ordered ZrSi0.5Ge0.5Te0.5Se0.5 [Pmm2] | DFT-PBEsol | mean atomic volume: 20 Å3/atom
ZnHg6S2Se5 [R3m] | Stillinger-Weber (force field) | mean atomic volume: 26 Å3/atom
ordered In0.75Al0.25Sb0.5As0.5 [C2] | DFT-r2SCAN | mean atomic volume: 30 Å3/atom
ReWTeSe3 [Pmn21] | rev-vdW-DF2 | formation energy from the elements: -0.2 eV per atom
AlAg4Ti [Cmmm] | PBEsol+DMFT | maximum dynamically screened moment of a d shell in the paramagnetic state: 0.380 μ_B | largest instantaneous d-shell magnetic moment: 1.728 μ_B | quasiparticle mass renormalisation: 1.317
ZrSi2CGe2 [Imm2], -3% (100) biaxial strain | HISS | density of states within about 0.2 eV of the Fermi energy: 0.111 states/eV per atom | avg. in-plane stress (+ = tension): -6.798 GPa
MoPt2-type Pt2V [Immm] | PBEsol+SOC | density of states within about 0.2 eV of the Fermi energy: 0.704 states/eV per atom
2H delafossite CuYO2, -1.6% uniaxial deformation along [0001] | MS-B86bl | computed E_gap: 2.8 eV; vs experiment: unstrained CuYO2 (phase not stated): optical gap 3.5 eV
Pd2VLi [P4/mmm] | PET-OMAD-S (machine-learned potential) | min. optical phonon freq. at Γ (imag. as negative): 112.5 cm-1
ordered Cd0.25Zn0.75S [Amm2], (001) in-plane biaxial strain of +1.6%, no out-of-plane cell relaxation | DFT-r2SCAN | computed smallest valence-to-conduction band gap at the same k-point: 2.089 eV; vs experiment: Cd0.25Zn0.75S (alloy, P63mc): band gap 3.2 eV (film, optical absorption)
Ta2Se [P4/nmm], +2.4% uniaxial deformation along [100] | rVV10 | min. optical phonon freq. at Γ (imag. as negative): 44.18 cm-1
AgLiO2 [C2/c] | evGW0@r2SCAN | computed E_gap: 2.9 eV
HfP2 [P4/nmm] | SevenNet-l3i5 (machine-learned potential) | formation energy from the elements: -1.0 eV per atom
CaCsRbH4 [I4mm] | rev-vdW-DF2 | mean atomic volume: 22 Å3/atom
NbTi2ZrN4 [P4/mmm] | SevenNet-0 (machine-learned potential) | shear modulus (VRH average): 114.8 GPa | Young's modulus (Voigt–Reuss–Hill average): 304.1 GPa | elastic constant C11: 452.0 GPa | elastic constant C12: 309.7 GPa | elastic constant C13: 127.8 GPa | elastic constant C33: 559.9 GPa
VNa2KO4 [I-42m], at 7.5 GPa | vdW-DF3-opt2 | min. optical phonon freq. at Γ (imag. as negative): 142.9 cm-1